{"compound": "Rb2Pd3Se4", "space_group": "Fddd", "system": "-0.5% uniaxial strain along [010]", "method": "r²SCAN", "unit cell dimension a [Å]": 6.422, "b [Å]": 11.11, "c lattice constant [Å]": 27.62, "volumetric mass density [g/cc]": 5.434, "average nearest-neighbor distance [Å]": 2.737, "min. Pd–1NN distance [Å]": 2.467, "measured": "Rb2Pd3Se4 (orthorhombic Fddd, layered kagome): a = 11.075, b = 27.094, c = 6.355 Å (powder XRD, on the paper's own axes)"}